Calculated properties

With OFR2, we obtain for neutral oxygen in an interstitial position in monoclinic NiCo7B8 (Pm, no. 6) (pure-element reservoirs, 32-atom supercell) (remark: doubtful: it includes the strain energy of another functional's geometry) a formation energy of 3.82 eV.
With PBEsol, we obtain for orthorhombic ZnSiO3 (010) (Pnc2, no. 30) (10.8 Å thick film) a surface energy of 0.99 J/m².
With HSE12, we obtain for tetragonal FeTi2 (110) (I4/mmm, no. 139) (10.4 Å thick film) a computed band gap of 0.00 eV.
With r²SCAN, we obtain for Be substituting for Li in ferroelectric LiTaO3 (R3c) (1 in 8) a lattice constant a of 5.094 Å, a lattice constant c of 13.90 Å, a mean distance from the doped site to its 6 nearest neighbours of 2.231 Å and a change in volume per atom of -1.119 %.
Calculations on a neutral Au vacancy in Mg4RhPd2Au (R-3m) (32-atom cell) with HSE06 yield a density of states within about 0.4 eV of the Fermi level of 0.312 states/eV per atom.
Calculations on orthorhombic PbSnIr2 (Amm2, no. 38) with vdW-DF-C09 (remark: doubtful: it includes the strain energy of another functional's geometry) yield an energy of mixing from IrSn and IrPb in the P63/mmc structure of 5.249 meV/atom.
Calculations on the (10-10) surface of NaLi2LaP2 (P-3m1) (11.1 Å film) with MS1 yield an ionization energy of 4.02 eV.
With rev-vdW-DF2, we obtain for monoclinic ordered Ga0.5Al0.25In0.25Te0.5S0.5 (Cm, no. 8) a volume of 27.4 Å³ per atom.
With HSE06, we obtain for Mo3N2 (R-3m) a density of states within about 0.4 eV of the Fermi level of 0.384 states/eV per atom.
In experiments on undoped TaYO4 (C2/c), the band gap is 5.0 eV (transmittance). Calculations on a lanthanum-on-yttrium substitution in M-TaYO4 (x_La = 12.5%) with HSE06 yield a computed widest gap near the Fermi level of 5.732 eV and a computed gap between filled and empty levels of 5.732 eV.
Calculations on a sulfur-on-selenium substitution (3-fold site) in rhombohedral Sb3Se4 (R-3m, no. 166) (substitution level 1/16) with r²SCAN yield a density of states within about 0.4 eV of the Fermi level of 0.390 states/eV per atom.
With r2SCAN+rVV10, we obtain for cubic GaCo2Ir (110) (F-43m, no. 216) (6.2 Å thick film) a computed band gap of 0.00 eV.
With PBEsol, we obtain for a neutral platinum vacancy (next to 6 Pt and 6 Rh) in tetragonal Pt5Rh3 (I4/mmm, no. 139) (32-atom simulation cell) a density of states within about 0.4 eV of the Fermi level of 1.524 states/eV per atom.
With r2SCAN+SOC, we obtain for neutral antisite titanium on the antimony sublattice (next to 2 Pd and 8 Ti) in monoclinic PdTi10Sb5 (C2, no. 5) (pure-element reservoirs, 32-atom supercell) (remark: doubtful: it includes the strain energy of another functional's geometry) a formation energy of 1.57 eV.
Calculations on hexagonal Ga3PdRh2Sc3 (10-10) (P-62m, no. 189) (6.2 Å thick film) with PBEsol yield a surface energy of 1.84 J/m².
Calculations on a neutral S vacancy (site 3 of 3) in Cd6HgS3Te4 (R3m) (42-atom cell) with HSE06 yield a computed widest gap near the Fermi level of 0.577 eV and a computed gap between filled and empty levels of 0.577 eV.